First-principles data

CrB-type NbB (Cmcm)
functional: PET-OMat-S (machine-learned potential)
remark: without LO-TO splitting
highest zone-center phonon: 589 cm⁻¹

sodium hydrogen selenide (NaHSe) (P21/m)
functional: LDA
remark: without LO-TO splitting
highest zone-center phonon: 2154 cm⁻¹

Bi2 Cs2 Mg1 Sr1 (P-4m2)
functional: HSE12
remark: without LO-TO splitting
highest zone-center phonon: 180 cm⁻¹

Ca1 O5 Pb1 Zr1 (P-1)
functional: r2SCAN
remark: without LO-TO splitting
highest zone-center phonon: 704 cm⁻¹

Ca1 Co1 Cu1 La1 (Amm2), on the lattice of CaLaIrCu
functional: MACE-MPA-0 (machine-learned potential)
remark: without LO-TO splitting
highest zone-center phonon: 166 cm⁻¹

Ag2 Pb1 S3 (Cmc21)
functional: SevenNet-0 (machine-learned potential)
remark: without LO-TO splitting
highest zone-center phonon: 249 cm⁻¹

CsCl-type ruthenium aluminide, +4.5% shear strain between [001] and [110]
functional: HSEsol
remark: without LO-TO splitting
highest zone-center phonon: 359 cm⁻¹

C1 Ge1 Si6 (P3m1), on the lattice of SnSi6C
functional: PBEsol
remark: without LO-TO splitting
highest zone-center phonon: 596 cm⁻¹

Ag2 Ba1 F8 Ti1 (P2/m), +1.5% biaxial strain in the (100) plane, other dimensions held
functional: PBEsol
remark: without LO-TO splitting
highest zone-center phonon: 571 cm⁻¹

CaCuO2 (P4/mmm), +3% biaxial strain in the (100) plane, other dimensions held
functional: SOGGA
remark: without LO-TO splitting
highest zone-center phonon: 597 cm⁻¹
measured: CaCuO2 (infinite-layer, P4/mmm): highest zone-centre phonon = 573 cm⁻¹ (film, 300 K, infrared reflectivity)

K2 O5 S2 (P21/m)
functional: HSE06
remark: without LO-TO splitting
highest zone-center phonon: 1216 cm⁻¹

Al3 As3 B4 Sb4 (R3m)
functional: MACE-MPA-0 (machine-learned potential)
remark: without LO-TO splitting
highest zone-center phonon: 483 cm⁻¹

CNH6F (R3m), +1.5% biaxial strain in the (0001) plane
functional: PET-OMAD-S+D3(BJ) (machine-learned potential)
remark: without LO-TO splitting
highest zone-center phonon: 3036 cm⁻¹

ordered Sc0.6Ga0.2Al0.2N (R3m), -1.5% uniaxial strain along [0001]
functional: r2SCAN
remark: without LO-TO splitting
highest zone-center phonon: 791 cm⁻¹

Heusler MnRh2Ge (Fm-3m)
functional: SevenNet-0 (machine-learned potential)
remark: without LO-TO splitting
highest zone-center phonon: 215 cm⁻¹

Ag1 I5 Zn2 (P1), at 1.5 GPa
functional: r2SCAN
remark: without LO-TO splitting
highest zone-center phonon: 207 cm⁻¹

Ag1 Au2 In2 Ni1 (C2), +1% biaxial strain in the (010) plane
functional: PET-OMat-S (machine-learned potential)
remark: without LO-TO splitting
highest zone-center phonon: 202 cm⁻¹

ordered Ga1.5Al0.5NP (Cmm2)
functional: PBEsol
remark: without LO-TO splitting
highest zone-center phonon: 548 cm⁻¹

Cl4 In1 K2 Tl1 (P2/m)
functional: PET-OMAD-S (machine-learned potential)
remark: without LO-TO splitting
highest zone-center phonon: 148 cm⁻¹

Hf1 Mg1 O6 Sc2 (R3)
functional: r2SCAN
remark: without LO-TO splitting
highest zone-center phonon: 676 cm⁻¹

ordered KNa0.5Li0.5S0.5Se0.5 (Pmm2), -1% biaxial strain in the (100) plane
functional: r2SCAN
remark: without LO-TO splitting
highest zone-center phonon: 307 cm⁻¹

strontium carbonate (SrCO3) (R3m)
functional: BEEF-vdW
remark: without LO-TO splitting
highest zone-center phonon: 1391 cm⁻¹
measured: SrCO3 (Pnma): highest zone-centre phonon = 1546 cm⁻¹ (298 K, Raman spectroscopy)

Au5 Nb1 (Cmmm)
functional: r2SCAN
remark: without LO-TO splitting
highest zone-center phonon: 163 cm⁻¹

ordered Cs0.5Rb0.5NaSe (P4mm)
functional: r2SCAN
remark: without LO-TO splitting
highest zone-center phonon: 195 cm⁻¹